DFT results

Within DFT (r2SCAN), Bi substituting for Hf in Hf2Zr2C3N (space group R-3m) (1 in 8) is found to have a density of states within about 0.4 eV of the Fermi energy of 0.122 states/eV per atom.
Mo1 S4 V1 (space group Pmmn) was studied in PBE+D3(BJ), where its cell volume per atom equals 16.7 Å^3/atom.
The (110) surface of NiAgCu2Al2 (space group P4mm) (8.6 Å film) was studied in SevenNet-0 (machine-learned potential), where its surface energy σ equals 1.08 J/m2.
N1 Ti1 W1(11-20) surface (space group P3m1) (thickness t = 7.5 Å) was studied in DFT (PBEsol), where its density of states within about 0.2 eV of the Fermi energy equals 0.669 states/eV per atom.
Within DFT (r2SCAN), the (11-20) surface of Al2PAs (space group R3m) (7.9 Å film) is found to have a computed E_g (direct) of 1.884 eV.
Within DFT (r2SCAN), O substituting for N (next to 6 Al) in Al3GaN4 (space group Pm-3m) (1 in 16) (remark: doubtful) is found to have a total spin magnetic moment of the cell of 0.344 Bohr magnetons and a max. atomic spin moment m_s of 0.056 Bohr magnetons.
A neutral Sr interstitial in BaSrHf2O6 (space group Cmmm) (30-atom cell) was studied in RPBE (remark: doubtful), where its total spin magnetic moment of the cell equals 0.221 Bohr magnetons and its max. atomic spin moment m_s equals 0.053 Bohr magnetons.
Li1 N1 O1 Si1(100) surface (space group Pca21) (thickness t = 13.1 Å) was studied in DFT (r2SCAN), where its CBM depth below vacuum equals 2.00 eV.
Within PET-MAD-S 1.6 (machine-learned potential), a 2D form of Pt4 S3 Se4 Te1 (remark: doubtful: the cell and its end members may not have kept one structure) is found to have a mixing enthalpy ΔH_mix with respect to PtSSe and PtTeSe in the same 2D structure of -4.695 meV/atom.
In6Te2Se3S (space group Cm) was studied in r2SCAN+D3(BJ), where its reciprocal of the direction-averaged inverse hole effective mass equals 0.255 m₀.
B20 MnSi(001) surface (thickness t = 4.5 Å) was studied in PET-OMat-S (machine-learned potential), where its surface energy σ equals 2.03 J/m2.
Co1 Os1 Sb4(110) surface (space group P2/m) (thickness t = 8.5 Å) was studied in DFT (PBEsol), where its work function equals 4.57 eV.
A 2D form of Bi2 In1 Sb1 Se3 Te3 (space group Cm) (2 layers thick) was studied in HSE06@PBE, where its computed E_g (direct) equals 0.953 eV.
Ti3 Zr1(0001) surface (space group P63/mmc) (thickness t = 7.0 Å) was studied in DFT (PBEsol), where its mean distance to the closest neighbouring atom equals 2.823 Å, its extent of the slab's atomic coordinates along the surface normal equals 4.594 Å and its minimum atomic pair distance r_min equals 2.796 Å.
A 2D form of 3R-MoSe2 (space group R3m) (2 layers thick) was studied in rev-vdW-DF2 (remark: doubtful), where its CBM depth below vacuum equals 4.14 eV.
Within DFT (PBE), the (110) face of orthorhombic tridymite (SiO2) (space group C2221) (thickness t = 13.1 Å) is found to have a computed E_g (direct) of 1.581 eV. Measurements on bulk SiO2 (P42/mnm) find an optical gap of 8.75 eV (single crystal, 290 K, optical absorption threshold).
Within DFT (PBE), beta-SbO2(110) surface (thickness t = 10.1 Å) is found to have a work function of 5.67 eV.
Within hybrid DFT (HSE06), a 2D form of In1 S1 (space group P63/mmc) (3 layers thick) is found to have a CBM depth below vacuum of 4.39 eV.
A 2D form of Ge2 S1 Se1 (space group P21/m) (4 layers thick) was studied in HSE06@PBE, where its VBM depth below vacuum equals 5.02 eV. Experiment gives Ge2 S1 Se1 (alloy, Pnma) an ionisation energy of 5.6 eV (XPS).
Ga1 In1 Li3 (space group R3m) was studied in DFT (PBE) (remark: doubtful: it includes the strain energy of another functional's geometry), where its enthalpy of formation equals -0.31 eV per atom.
Fe1 Ge4 Mn1(100) surface (space group I422) (thickness t = 11.9 Å) was studied in DFT (PBE), where its computed energy band gap equals 0.00 eV.
Within DFT (PBE), a neutral sulfur vacancy (V_{S}) (next to 2 Mo and 1 W) in a sheet of Mo1 S4 W1 (relative to the pure elements, supercell of 36 atoms) is found to have a ΔE_f of 2.74 eV.
Within DFT (PBE), a thin (110)-oriented layer of Mn1 Ni2 Si1 (thickness of about 8 Å, with substitution of the outermost Mn by Be) is found to have a density of states within about 0.2 eV of the Fermi energy of 0.547 states/eV per atom, a DOS spin polarization near E_F of -15.48 % and a max. atomic spin moment m_s of 3.265 Bohr magnetons.
As1 Ga2 In1 P2 (space group Imm2) was studied in BLYP, where its computed energy band gap equals 0.47 eV.
Within DFT (PBEsol), La1 O8 P2 Y1 (space group I-4m2) is found to have a cell volume per atom of 12.7 Å^3/atom.
AlIn3Ga2As6 (space group P1) was studied in PET-OMat-S+D3(BJ) (machine-learned potential), where its incompressibility equals 61 GPa.
Ir1 Ru2 (space group C2/m) was studied in DFT (PBE), where its cell volume per atom equals 14.0 Å^3/atom.
Substitutional sulfur on the phosphorus site (S_{P}) (site 2 of 2) in As1 Ga2 P1 (space group Cm) (x_S = 25%) was studied in DFT (PBE), where its lattice parameter a equals 13.27 Å, its length of lattice vector b equals 4.028 Å, its c-axis length equals 6.926 Å, its mean dopant–neighbour distance over the 4 closest atoms equals 2.488 Å and its volume change per atom equals 2.512 %.
Al1 As1 In1 P1(11-20) surface (space group R3m) (thickness t = 4.1 Å) was studied in DFT (LDA) (remark: doubtful: it includes the strain energy of another functional's geometry), where its surface energy σ equals 0.67 J/m2.
Within DFT (PBE), a neutral tungsten vacancy (V_{W}) in Nb2 W1 (space group P-3m1) (+1% equibiaxial strain in (0001) ∥ cubic {111}, supercell size: 27 atoms, μ at the W-rich limit) is found to have a ΔE_f of 3.79 eV.
Within DFT (PBE), the (010) surface of CdHg2ZnS4 (space group Cm) (10.3 Å film) is found to have a VBM depth below vacuum of 5.79 eV.
Within DFT (PBE), Pd1 Ti2 Zn1 (space group P4mm) is found to have a Θ_D (elastic) of 366.5 K.